wurtzite gallium phosphide (space group P6_3mc), at p = 1.5 GPa by HSE06 hybrid DFT => calculated E_g^dir 2.252 eV; vs experiment: GaP (P63mc): band gap = 2.19 eV (nanostructure, film, 10 K, photoluminescence excitation)
monoclinic InGaS2Se (space group Cm), ε_biax = +1.5% in the (001) plane by DD-RSH-CAM => calculated E_g^dir 1.927 eV
orthorhombic Ga5P4Sb (space group Imm2), +1% (100) biaxial strain, out-of-plane dimension fixed by HSE06 hybrid DFT => calculated E_g^dir 1.308 eV, E(ε) − E(0) 2.636 meV atom⁻¹, ⟨σ_∥⟩ (tension positive) 1.887 GPa
trigonal RbKSeS (space group P3m1) by r2SCAN50 => calculated E_g^dir 4.947 eV
trigonal TlCdRhCl6 (thallium cadmium rhodium chloride) (space group P312), ε_biax = -0.5% in the (10-10) plane by GW (G0W0 from PBEsol) => calculated E_g^dir 3.339 eV
monoclinic GeSi7 (space group Cm) by LC-ωPBE => calculated E_g^dir 5.730 eV
rhombohedral RbLi2SbBr6 (space group R-3), ε_biax = +1.6% in the (0001) plane by HSE06 hybrid DFT => calculated E_g^dir 3.699 eV, E(ε) − E(0) 1.693 meV atom⁻¹, ⟨σ_∥⟩ (tension positive) 0.470 GPa
monoclinic Ca4Si2Se7S (space group Pm), ε_biax = +1.6% in the (100) plane by HSE06 hybrid DFT => calculated E_g^dir 3.383 eV